Calculated properties

Cs2Al2Se3S (Pm) by PBEsol → lowest zone-center optical phonon frequency (negative if imaginary) 25.34 cm⁻¹, strong-absorption edge at α = 10 × 10⁴ cm⁻¹ 3.898 eV, reflectivity R(λ = 589 nm) 13.82 %, optical constant n at 589 nm 2.183, extinction coefficient k at 589 nm 0.000, optical constant n at 193 nm 1.997
MgAlAsSe (R3m) by RPA@r2SCAN (remark: doubtful: it includes the strain energy of another functional's geometry) → ΔH_f -1.04 eV per atom
Cr₃Ge (Fm3̄m), under biaxial strain of +1% in the (111) plane, other dimensions fixed by PBEsol → ⟨d_NN⟩ 2.490 Å, smallest first-neighbour distance of germanium 2.496 Å, maximum distance from Ge to its first-shell neighbors 2.513 Å
CuS₂C₂O₆F₆ (P1̄), uniaxially strained by -1% along [010] by r2SCAN+D3(BJ) → V/N 12.2 Å³ per atom; vs observed: unstrained CuS2C2O6F6 (P-1): volume 13.02 Å³/atom (diffraction)
La₂HfSn₂ (Immm) by HSE06 → bulk modulus B 68 GPa
HfS₂, 2D slab by LDA → valence band maximum below the vacuum level 6.41 eV
Zr₃W₂ (I4/mmm), in the unit cell of Ta₃W₂ by r²SCAN → DOS within ~0.2 eV of E_F 1.345 states/eV per atom
TaV₂N₃ (R32) by HSE06 → ΔH_f -1.29 eV per atom
Cu2NF (I41/amd) by PBEsol → V/N 10.2 Å³ per atom
Pb₄MgSe₃Te₂ (R3̄m) by PBEsol → ΔH_f -0.57 eV per atom
C₂HgN₂ (I4̄2d), applied [110]–[001] shear of +4.5% by HSE06+BSE → binding energy E_bind of the lowest momentum-direct exciton 1.573 eV, lowest optically allowed excitonic transition energy 5.123 eV, refractive index at λ = 589 nm from the Bethe–Salpeter equation 1.740; vs observed: unstrained C2HgN2 (I-42d): refractive index 1.645 (at 589 nm, 298 K)
Ta₈Ni (I4/mmm) by EAM (force field) → polycrystalline shear modulus in the Voigt-Reuss-Hill approximation 54.58 GPa, polycrystalline Young's modulus (Hill) 147.9 GPa, c11 198.3 GPa, c12 151.8 GPa, c13 149.8 GPa, c33 236.0 GPa